{"formula": "InSnSe", "sg": "I4/mmm", "xc": "r²SCAN+rVV10", "CIELAB lightness L*": 82, "a*": -3, "b*": 7, "CIELAB chroma C*": 8}
{"formula": "PbInNpBr6", "sg": "P-31c", "xc": "r²SCAN+rVV10", "computed min. direct gap [eV]": 1.86, "computed fundamental gap including spin–orbit effects [eV]": 1.64}
{"formula": "Ho6Ni2Sn", "sg": "Immm", "xc": "r2SCAN", "absorptive part of the interband relative permittivity at 0.5 eV": 73, "absorptive part of the interband relative permittivity at 0.75 eV": 49, "absorptive part of the interband relative permittivity at 1 eV": 35, "absorptive part of the interband relative permittivity at 1.25 eV": 27, "absorptive part of the interband relative permittivity at 1.5 eV": 23, "absorptive part of the interband relative permittivity at 2 eV": 17}
{"formula": "ordered Ba0.5Sr0.5Sn", "sg": "Cmcm", "xc": "r2SCAN", "electronic density of states at the Fermi level N(E_F) [per eV per atom]": 0.33}
{"formula": "Ca8Mg2Ir", "sg": "C2/m", "xc": "r2SCAN", "shortest Ca–Ir bond length [Å]": 2.80, "Ca–Ca nearest-neighbor distance [Å]": 3.24, "shortest Ca–Mg bond length [Å]": 3.40}
{"formula": "Th3Al2", "sg": "P4/mbm", "xc": "r2SCAN", "volume [Å³/atom]": 27.5}
{"formula": "CsSrUCl6", "sg": "P-31c", "xc": "r²SCAN+U", "magnetization [T]": 0.097}
{"formula": "CaMg2Pt", "sg": "Pnma", "xc": "r2SCAN", "elastic constant C44 [GPa]": 26.9, "elastic constant C55 [GPa]": 23.3, "elastic constant C66 [GPa]": 36.1}
{"formula": "BaGaN", "sg": "Pmma", "xc": "r²SCAN+rVV10", "number of electrons in occupied 2p states per N atom": 4.4, "occupied N 2p band center relative to the Fermi level [eV]": -2.21}
{"formula": "ErAu4", "sg": "I4/m", "xc": "r2SCAN", "density of states at the Fermi energy including spin-orbit interaction [per eV per atom]": 0.28}
{"formula": "Mg3Ta2Al18", "sg": "Fd-3m", "xc": "r2SCAN", "V_zz(Ta) [×10²¹ V/m²]": -11.0, "Ta quadrupolar asymmetry parameter η_Q": 0.00, "Ta quadrupolar coupling magnitude [MHz]": 847, "highest nuclear quadrupole resonance frequency of tantalum [MHz]": 181}
{"formula": "Sc4Ru3Al", "sg": "R-3m", "xc": "r2SCAN", "shear modulus G [GPa]": 51.9, "elastic modulus (E) [GPa]": 138, "Poisson ratio": 0.33, "volumetric mass density [g/cc]": 6.26, "K [GPa]": 133, "universal anisotropy index (5G_V/G_R + K_V/K_R − 6)": 0.27}
{"formula": "Ba2AuGeSi2", "sg": "Fmmm", "xc": "r2SCAN", "volume [Å³/atom]": 26.8}
{"formula": "Y4GeCSb", "sg": "Cmcm", "xc": "r2SCAN", "Y 4d projected DOS at the Fermi level (states/eV per Y atom)": 0.84, "Ge 4s projected DOS at the Fermi level (states/eV per Ge atom)": 0.009, "Ge 4p projected DOS at the Fermi level (states/eV per Ge atom)": 0.10, "C 2p projected DOS at the Fermi level (states/eV per C atom)": 0.080, "Sb 5s projected DOS at the Fermi level (states/eV per Sb atom)": 0.009, "Sb 5p projected DOS at the Fermi level (states/eV per Sb atom)": 0.053}
{"formula": "Sc6RhAu5", "sg": "Cmmm", "xc": "r2SCAN", "absorption cross section per particle volume (C_abs/V) for a small sphere immersed in water, 400 to 700 nm [μm²/μm³]": 26, "absorption cross section per particle volume (C_abs/V) for a small sphere immersed in water, 700 to 1350 nm [μm²/μm³]": 8.0}
{"formula": "TaPd5As", "sg": "P4/mmm", "xc": "r2SCAN", "number of electrons in occupied 4p states per As atom": 3.6, "occupied As 4p band center relative to the Fermi level [eV]": -4.86}
{"formula": "Zr4SbAs2P", "sg": "P-6m2", "xc": "r2SCAN", "computed fundamental gap including spin–orbit effects [eV]": 0.00}
{"formula": "Sr2Pt2GaSn3", "sg": "Cm", "xc": "r2SCAN", "elastic constant C11 [GPa]": 71.9, "elastic constant C12 [GPa]": 40.6, "elastic constant C13 [GPa]": 28.9, "elastic constant C22 [GPa]": 129, "elastic constant C23 [GPa]": 75.4, "elastic constant C33 [GPa]": 98.4}
{"formula": "C13H13FO4S", "sg": "P-1", "xc": "r²SCAN+rVV10", "formation energy from the elements [eV atom⁻¹]": -0.31}
{"formula": "PmScS3", "sg": "Pnma", "xc": "r2SCAN", "number of electrons in occupied 5d states per Pm atom": 1.7, "number of electrons in occupied 3d states per Sc atom": 1.6, "number of electrons in occupied 3p states per S atom": 4.8, "S 3p-band center vs. VBM (occupied states) [eV]": -2.12}
{"formula": "LaFeAl4", "sg": "Pmma", "xc": "r2SCAN", "normalized volume derivative of the magnetic moment, (V/M)(dM/dV)": 2.25, "K [GPa]": 79.6}
{"formula": "LiLaBi2", "sg": "P4/nmm", "xc": "r²SCAN+rVV10", "free-carrier plasma frequency [eV]": 4.02, "rms Fermi velocity ⟨v_F²⟩^(1/2) [×10⁵ m/s]": 6.93, "ρ_0 × λ [×10⁻¹⁶ Ω m²]": 29.3, "minimum plasma frequency [eV]": 1.08, "highest plasma frequency ω_p in any direction [eV]": 4.87, "ρλ along the most favorable axis [×10⁻¹⁶ Ω m²]": 20.8}
{"formula": "C7H8O2S2", "sg": "P21/c", "xc": "r²SCAN+rVV10", "hole effective mass along the b axis [m₀]": 1.3, "hole effective mass along [100] [m₀]": 1.5, "out-of-plane hole effective mass (⊥ ab) [m₀]": 4.2}
{"formula": "SrFe3O(PO4)3", "sg": "P2_1/m", "xc": "r²SCAN+U", "computed direct band gap deformation potential ∂E_g,dir/∂ln V [eV]": -3.18, "normalized volume derivative of the magnetic moment, (V/M)(dM/dV)": 0.05, "K [GPa]": 88.1}
{"formula": "1T'-TaTe2", "sg": "C2/m", "xc": "r²SCAN+rVV10", "free-carrier plasma frequency [eV]": 2.29, "rms Fermi velocity ⟨v_F²⟩^(1/2) [×10⁵ m/s]": 3.97, "ρ_0 × λ [×10⁻¹⁶ Ω m²]": 39.8, "minimum plasma frequency [eV]": 1.39, "highest plasma frequency ω_p in any direction [eV]": 3.41, "ρλ along the most favorable axis [×10⁻¹⁶ Ω m²]": 19.3, "measured": "plasma energy 2.83 eV (in the basal plane, 300 K, ab-plane reflectance)"}
{"formula": "La6FeRh2", "sg": "P2_1/c", "xc": "r2SCAN", "shortest La–Fe bond length [Å]": 2.60, "shortest La–Rh bond length [Å]": 2.82}
{"formula": "BiMn(AsO4)2", "sg": "I-4m2", "xc": "r²SCAN+U", "formation energy from the elements [eV atom⁻¹]": -1.46}
{"formula": "RhZnIn", "sg": "Cmcm", "xc": "r2SCAN", "Rh 4d projected DOS at the Fermi level (states/eV per Rh atom)": 0.55, "Zn 3d projected DOS at the Fermi level (states/eV per Zn atom)": 0.014, "In 5s projected DOS at the Fermi level (states/eV per In atom)": 0.063, "In 5p projected DOS at the Fermi level (states/eV per In atom)": 0.46}
{"formula": "CrW2O6", "sg": "P3", "xc": "HSE06", "computed VBM–CBM gap [eV]": 0.57}
{"formula": "KGaPH", "sg": "P3m1", "xc": "r2SCAN", "in-plane (ab) hole effective mass [m₀]": 0.49, "hole effective mass along [001] [m₀]": 2.7}
{"formula": "ScO", "sg": "Fm-3m", "xc": "r2SCAN", "shortest Sc–O bond length [Å]": 2.22}
{"formula": "Ba2Pd3Ga4Sn", "sg": "P-4m2", "xc": "r2SCAN", "width of the photon-energy range with hyperbolic dispersion [eV]": 0.00, "absorptive part ε_2 of the interband dielectric function averaged from 800 to 2500 nm": 39}